DFT results

Ba3FeNb2O9 (P-3m1), Mo_{Nb}, site fraction 1/6
functional: DFT (PBEsol)
remark: doubtful
energy of substitution: 2.50 eV

BaMoFeP2 (I-4m2)
functional: SevenNet-l3i5 (machine-learned potential)
GH: 26.98 GPa
VRH Young's modulus: 71.64 GPa
elastic modulus C11: 105.7 GPa
elastic modulus C12: 64.00 GPa
elastic modulus C13: 52.65 GPa
elastic modulus C33: 83.19 GPa

body-centered cubic Nb
functional: WC
V/N: 17.6 Å3/atom
measured: volume = 17.98 Å³/atom (diffraction)

In2GaP2As(010) (Cm), 8.2-Å-thick slab
functional: PET-OMAD-S+D3(BJ) (machine-learned potential)
E_surf: 0.92 J m-2

SbSeCl (C2/m), freestanding sheet, 1-layer slab
functional: rVV10
electron affinity (EA): 5.03 eV

In4Ga3AlAs8 (Pm)
functional: DSH
calculated max. energy gap near EF: 0.978 eV
calculated energy separation between the highest filled and lowest empty states: 0.978 eV

Mg12In3Ga (P4/mmm), Au_{Mg} (site 4 of 5), site fraction 1/48
functional: MS-B86bl
remark: doubtful: it includes the strain energy of another functional's geometry
energy of substitution: -0.91 eV

Ag3CuAl2 (P3m1), Si_{Al} (site 2 of 2), site fraction 1/8
functional: HSE06 hybrid DFT
electronic density of states near the Fermi level (within about 0.4 eV): 0.272 states/eV per atom

CsHSe(110) (P21/m), 10.8-Å-thick slab
functional: HSE06 hybrid DFT
electron affinity (EA): 1.26 eV

Sr4HgSn2 (R-3m), Bi_{Sn}, site fraction 1/8
functional: MS1
remark: doubtful
total spin moment ms of the cell: 1 μB

ScIrAl2, film, in (001) orientation,, ~14 Å thick, indexed on the ordered crystal's axes, outermost Al replaced by Tl
functional: r2SCAN meta-GGA
electronic density of states near the Fermi level (within about 0.2 eV): 0.593 states/eV per atom

Sc6Ag5AuAl6 (P3)
functional: DFT (PBEsol)
formation energy: -0.48 eV per atom

Hf5In (P4/mmm), neutral V_{In}, 24-atom supercell, In-rich conditions
functional: DFT (PBEsol)
formation energy: 2.34 eV

TiCrIr6 (P-6m2), Au_{Ir} (site 2 of 2), site fraction 1/18
functional: HSE06 hybrid DFT
energy of substitution: 1.64 eV

UOs2 (P63/mmc), (10-10) surface, 14.0 Å film
functional: DFT (PBEsol)
E_surf: 2.85 J m-2

La3Rh2In3 (C2/m)
functional: PET-OMAD-S (machine-learned potential)
formation energy: -0.72 eV per atom